Calculated properties

At the r²SCAN+rVV10 level, C$_{9}$H$_{11}$NOS in P$\bar{1}$ shows a volume of 9.3 Å³ per atom. As measured, C9H11NOS (P-1) has a volume of 10.03 Å³/atom (223 K, diffraction).